Simulation summary

| Compound | Space group | Case | Functional | Remark | Result | lab value |
|---|---|---|---|---|---|---|
| Ti3YN4 | No. 194 | - | PBEsol | - | volume 10.3 Å³/atom | - |
| Rh2MnTi | No. 123 | on the lattice of ScMnRh2 | WC | - | net magnetic moment 1.17 μB/atom | - |
| Pb3SSe2 | No. 15 | - | PET-OMAD-S (machine-learned potential) | - | formation energy -0.53 eV/atom | - |
| Li2CN2 | No. 139 | +1% biaxial strain in the (001) plane, other dimensions held | PBEsol | without LO-TO splitting | highest zone-center phonon frequency 2062 cm-1 | unstrained Li2CN2 (I4/mmm): highest zone-centre phonon = 2035 cm⁻¹ (powder, diffuse-reflectance FTIR) |